Within PBEsol, a neutral Ta-on-Ti antisite in TiTaSi2 (space group #187) (simulation box of 36 atoms) is found to have a DOS within ~0.4 eV of EF of 0.472 states/eV per atom.
Experiment gives bulk InP (zincblende, F-43m) a band gap of 1.42 eV. Within PBEsol, the (110) surface of zinc-blende InP (space group F-43m) (8.3 Å film) is found to have a theoretical band gap of 1.28 eV.